First-principles data

According to PET-OMat-S (machine-learned potential), HfTiN [Pmn21] (remark: without LO-TO splitting) has a highest optical phonon frequency at Γ of 556 cm-1.
According to SevenNet-0 (machine-learned potential), KScNb2O6 [I-42m] has a formation energy per atom of -2.53 eV atom⁻¹.
At the PBEsol level, Cr3Re [P4/mmm] (remark: without LO-TO splitting) shows a highest optical phonon frequency at Γ of 331 cm-1.
According to PBE, zinc silicon nitride (ZnSiN2) [P3m1] (biaxially strained by +0.75% in the (0001) plane) has a calculated minimum direct energy gap of 0.548 eV.
According to PBEsol, GeTi2SnO6 [P4/mmm] has a directional harmonic mean hole mass ⟨1/mh*⟩⁻¹ of 0.363 m_e, a Voigt–Reuss–Hill shear modulus of 86.88 GPa, a Hill-averaged Young's modulus of 226.8 GPa, a C11 of 326.1 GPa and a C12 of 131.4 GPa.
According to PBEsol, Ga3AlN4 [R-3m] has a lowest zone-centre optic mode frequency (negative when imaginary) of 117.0 cm-1.
At the PBE level, periclase (magnesium oxide) (biaxially strained by -1.6% in the (111) plane) shows a cell parameter a of 4.209 angstrom, a density of 3.591 g/cc, an average nearest-neighbor distance of 2.105 angstrom, a minimum first-shell coordination distance d_min of Mg of 2.105 angstrom, a maximum first-shell Mg–neighbour separation r_max of 2.105 angstrom and a (111) out-of-plane strain of 0.529 %. In experiments on unstrained MgO (periclase, cubic, Fm-3m), the density is 3.6 g/cm³. In experiments on unstrained MgO (rock salt, Fm-3m), a = 4.213 Å (powder XRD).
According to RPBE, cesium tin(IV) chloride (Cs2SnCl6) [Fm-3m] (under an applied pressure of 1 GPa) has a calculated energy gap of 2.69 eV. As measured, Cs2SnCl6 (cubic vacancy-ordered perovskite, Fm-3m) at ambient pressure has an optical gap of 4.4 eV (powder, optical absorption).
According to PBEsol, Al2BN3 [P3m1] (at 8 GPa) has a calculated energy gap of 4.24 eV.
According to PBEsol, V3CrO8 [Cmmm] has an electronic density of states near the Fermi level (within about 0.4 eV) of 0.461 states/eV per atom, a degree of spin polarisation around EF of 66.68 % and a maximum spin magnetic moment on a single atom of 1.996 Bohr magnetons.
At the PET-OMat-S (machine-learned potential) level, a sheet of InGaSe2 (+0.8% uniaxial strain in its plane, at right angles to a shortest lattice vector) shows a lowest zone-centre optic mode frequency (negative when imaginary) of 41.01 cm-1.
According to HSE06@PBE, 4H-silicon carbide (P63mc configuration 2 prior to optimization) has a calculated energy gap of 3.19 eV. Measurements on it find a band gap of 3.26 eV (4H, 300 K).
According to PET-OMat-S+D3(BJ) (machine-learned potential), antimony(III) telluride (Sb2Te3) [R-3m] (uniaxial [11-20] strain of +4.5%) (remark: without LO-TO splitting) has a highest optical phonon frequency at Γ of 158 cm-1. Experimentally, unstrained Sb2Te3 (rhombohedral, R-3m) has a highest zone-centre phonon of 165 cm⁻¹ (Raman spectroscopy).
According to PBEsol, Mn3Co3Sn2 [P4mm] (uniaxial [100] strain of +1.5%) (remark: not the ground state) has an electronic density of states near the Fermi level (within about 0.2 eV) of 1.132 states/eV per atom, a degree of spin polarisation around EF of -28.08 %, a maximum spin magnetic moment on a single atom of 2.669 Bohr magnetons, an E_strain of 1.085 meV/atom and a σ (uniaxial, tension positive) of 1.706 GPa.
According to LDA, Na3LiS4 [P-3m1] (biaxially strained by +1.2% in the (0001) plane) (remark: doubtful) has a directional harmonic mean hole mass ⟨1/mh*⟩⁻¹ of 1.143 m_e.
At the r2SCAN0 level, Pb2CdSSe2 [Immm] shows a calculated minimum direct energy gap of 2.311 eV.